Simulation summary

## Lu2S2Te (Immm)
DFT (PBEsol) results
transverse speed of sound in a polycrystal: 2.062 km/s
elastic Debye temperature: 227.2 K

## monoclinic Ca₂Ni₂GaSn₃ (Cm, No. 8), pressurized to 0.5 GPa
DFT (r2SCAN) results
volume: 20.5 Å³/atom

## cubic RhFe₇ (Fm-3m, No. 225)
DFT (r2SCAN) results
formation energy: 0.05 eV/atom

## hexagonal WMo₂Se₆ (P-6m2, No. 187), (0001) in-plane biaxial strain of +1.5%
r2SCAN+D3(BJ) results
hole mass (harmonic mean over directions): 0.935 m_e
energy relative to the unstrained cell: 6.240 meV/atom
mean in-plane stress, positive in tension: 3.202 GPa

## Y3Mg4Al2 (C2/m)
DFT (r2SCAN) results
mean distance from the Mg site to its 3 nearest neighbours: 2.884 Å

## orthorhombic ordered AlSe₀.₂S₀.₈ (Immm, No. 71)
DFT (LDA) results
density of states within about 0.2 eV of the Fermi level: 0.423 states/eV per atom

## Ce2IrRh5B2 (I4/mmm)
MACE-MPA-0 (machine-learned potential) results
lowest optical phonon at the zone centre (negative if imaginary): 75.75 cm⁻¹

## trigonal Cd₆SSe₄Te (P3m1, No. 156)
DFT (LDA) results
remark: doubtful: it includes the strain energy of another functional's geometry
formation energy: -0.49 eV/atom

## tetragonal Co₂AgCu₃ (P4/mmm, No. 123)
DFT (r2SCAN) results
formation energy: 0.19 eV/atom

## tetragonal SrPtZnAs₂ (I-4m2, No. 119)
MS-B86bl results
density of states within about 0.2 eV of the Fermi level: 0.400 states/eV per atom

## tetragonal FePdSb (P4/nmm, No. 129), 90° spiral magnetic order
hybrid DFT (HSE06) results
theoretical band gap: 0.00 eV

## tetragonal Ni₃Sn₂Sb (P4/mmm, No. 123)
PET-OMat-S (machine-learned potential) results
elastic constant C11: 98.24 GPa
elastic constant C12: 83.77 GPa
elastic constant C13: 87.64 GPa
elastic constant C33: 128.1 GPa
elastic constant C44: -8.98 GPa

## tetragonal CoPtNi₃Al₅ (I4mm, No. 107), +3% biaxial (001) strain at constant perpendicular cell length
CHGNet 0.3.0 (machine-learned potential) results
energy relative to the unstrained cell: 23.02 meV/atom
mean in-plane stress, positive in tension: 9.560 GPa

## rhombohedral Bi₂S₃ (R-3m, No. 166), pressurized to 2 GPa
vdW-DF results
theoretical band gap: 0.00 eV
measured: Bi2S3 (Pnma) at ambient pressure: band gap 1.3 eV (298 K)

## fluorite-type FeSi₂
vdW-DF-cx results
volume: 13.0 Å³/atom
measured: FeSi2 (P4/mmm): volume 12.47 Å³/atom (diffraction)

## Ag2InSeS2 (Cc)
DFT (PBEsol) results
theoretical band gap: 0.00 eV